Computed values

GaBr₂I (P1̄, triclinic), pressurized to 8 GPa by PET-MAD-S 1.6+D3(BJ) (machine-learned potential) -> mean atomic volume 25.8 Å³ per atom
BaCdCu₂P₂ (P3̄m1, trigonal) by PET-OMat-S (machine-learned potential) -> softest optical mode frequency at q = 0 (negative if unstable) 71.52 1/cm
Ta₂Nb₃VC₃ (P3m1, trigonal) by GGA-PBEsol (remark: without LO-TO splitting) -> highest-frequency Γ mode without LO–TO splitting 658 1/cm
LaCoRh (Imma, orthorhombic) by r²SCAN (remark: not the ground state) -> ΔE_f -0.39 eV/atom
Ca3MgPAsI2 (Pm) by HSE -> calculated VBM–CBM gap 2.08 eV
Ga₂AlInAs₃Sb (Cm, monoclinic), +2% biaxial strain parallel to (100), zero out-of-plane strain by GW (G₀W₀@HSE06) -> calculated VBM–CBM gap 0.84 eV
Be₂Zn₃S₄Se (I4̄m2, tetragonal) by MACE-MPA-0+D3(BJ) (machine-learned potential) -> bulk modulus B_0 82 GPa
Cu₂ScAlS₃Se (P1, triclinic) by r²SCAN -> electron effective mass 0.86 m_0
TaIr (Cmmm, orthorhombic) by PBEsol+SOC -> N(E) within ~0.2 eV of E_F 0.768 states/eV per atom
ordered Hf₀.₂₅Zr₀.₇₅B (Cm, monoclinic) by r2SCAN+SOC -> N(E) within ~0.2 eV of E_F 0.622 states/eV per atom
Mo2GaC (P-6m2) by HSE -> C13 129.5 GPa, C33 444.8 GPa, C44 189.0 GPa, Poisson's ratio ν_H in the Hill approximation 0.242, polycrystalline P-wave velocity 7.052 km s⁻¹, polycrystalline transverse sound velocity 4.114 km s⁻¹
B2 PdCu (Pm3̄m, cubic) by HSE (remark: without LO-TO splitting) -> highest-frequency Γ mode without LO–TO splitting 208 1/cm
Cs2TeCl4I2 (I4/m) by HSE -> electron effective mass 0.41 m_0
ordered Sn₀.₁₂₅Si₀.₈₇₅ (I4̄2m, tetragonal), pressurized to 2 GPa by GGA-PBEsol -> softest optical mode frequency at q = 0 (negative if unstable) 95.61 1/cm, lattice thermal conductivity at room temperature, averaged over x, y and z 33.13 W/(m K), κ_L perpendicular to c at room temperature 35.18 W/(m K), c-axis lattice thermal conductivity at room temperature 29.04 W/(m K), Tr(κ_L)/3 at room temperature with zero isotopic mass variance 35.51 W/(m K)
Ba₂ZrTiS₆ (Fm3̄m, cubic) by r²SCAN -> ΔE_f -2.03 eV/atom
Sc2RuNi (P4/mmm) by vdW-DF3-opt1 -> softest optical mode frequency at q = 0 (negative if unstable) 140.9 1/cm
Zn₃Be₃Se₅Te (P3m1, trigonal) by r2SCAN+SOC -> ΔE_f -0.78 eV/atom
Pb₃SnO₆ (R3̄, rhombohedral) by LDA (remark: without LO-TO splitting) -> highest-frequency Γ mode without LO–TO splitting 646 1/cm
Ta4W3Al (Pmmm) by GGA-PBEsol -> bulk modulus B_0 235 GPa
AlB2-type MgB₂, shear strain of +1.5% between the [11̄00] and [112̄0] directions by GGA-PBEsol -> softest optical mode frequency at q = 0 (negative if unstable) 334.9 1/cm
GaBP₂ (P3m1, trigonal), +1.5% (0001) biaxial strain by PET-OMAD-S+D3(BJ) (machine-learned potential) -> mean atomic volume 15.5 Å³ per atom
Pt₂Ge (P6₃/mmc, hexagonal) by GGA-PBEsol -> ΔE_f -0.25 eV/atom
Rb₂NbSeCl₅ (I4mm, tetragonal), pressurized to 6 GPa by GGA-PBEsol -> softest optical mode frequency at q = 0 (negative if unstable) 49.92 1/cm
TiPtSi (F4̄3m, cubic) by HSE -> calculated VBM–CBM gap 1.70 eV
KMg₄Sb₃ (R3̄m, rhombohedral) by r²SCAN -> calculated lowest direct bandgap 1.233 eV
GaSbO₄ (P2/c, monoclinic) by r²SCAN -> direction-averaged optical dielectric constant 4.179, n_∞ (orientational average) 2.044
W2Mo2S7Se (P3m1), +1.5% biaxial strain in the (0001) plane by GFN1-xTB (tight binding) (remark: doubtful: it relaxed to a cell whose proportions differ from the given one's by over 8%; without LO-TO splitting) -> highest-frequency Γ mode without LO–TO splitting 434 1/cm
YNbO₄ (P2/c, monoclinic) by r²SCAN -> calculated lowest direct bandgap 4.193 eV [observed: YNbO4 (monoclinic fergusonite, C2/c): band gap = 4.55 eV (powder, UV-vis diffuse reflectance)]
B₂NP (P3m1, trigonal), +2% (101̄0) biaxial strain by optB88-vdW -> calculated lowest direct bandgap 0.721 eV
Ag₂Sb₂O₇ (C2/m, monoclinic) by r2SCAN+rVV10 -> N(E) within ~0.4 eV of E_F 0.276 states/eV per atom
AgMgVSO₃ (P1, triclinic) by r2SCANh -> calculated lowest direct bandgap 2.924 eV
CoNiCuSn₂ (P3m1, trigonal) by r²SCAN -> softest optical mode frequency at q = 0 (negative if unstable) 108.8 1/cm